We ran PET-OMat-S (machine-learned potential) on SrNiGa3 (I4mm) and found that its heat of formation is -0.43 eV/atom.

We ran DFT (PBEsol) on ordered FeSn₀.₅Si₀.₅ (P4/mmm) and found that its heat of formation is -0.14 eV/atom.

We ran HSE06+D3(BJ) on C2H4N2O2 (P21/c) (remark: doubtful: it includes the strain energy of another functional's geometry) and found that its heat of formation is -0.46 eV/atom. As measured, it has a formation enthalpy of -331 kJ/mol (from enthalpy of combustion).

When K4Na5Fe3F18 (P-3m1) is calculated with PBE+U, the heat of formation is -2.90 eV/atom.